Computed values

crystal  symmetry  case  experiment  theory  result
monoclinic Ag  C2/m  non-spin-polarized  Ag (Fm-3m): band gap 0 eV (a metal, no gap)  r²SCAN+rVV10  calculated energy band gap 0.00 eV
orthorhombic LiNb2O5  Cmcm  -  -  r2SCAN  magnetic moment 0.00 μB per atom
hexagonal BeCO3  P63/m  (0001) facet  -  r²SCAN+rVV10  surface energy per unit area 0.09 J/m2
tetragonal Hg2SnS4  I-4  (001) facet  -  r²SCAN+rVV10  surface energy per unit area 0.40 J/m2
monoclinic Cs2NaTaTe4  C2/c  -  -  r²SCAN+rVV10  ρ 4.66 g cm⁻³; energy above the lowest-energy combination of other phases 26 meV/atom; cohesive energy E_c 3.57 eV per atom
tetragonal NiSn4  I41/amd  -  -  r2SCAN  mean atomic volume 23.6 Å^3/atom
Cu2Al2Te3Se  Pmn21  -  -  r²SCAN+rVV10  shear modulus 27 GPa; modulus of elasticity in tension 71 GPa
La2MgTe3Se  Pnma  -  -  HSE06  calculated energy band gap 2.57 eV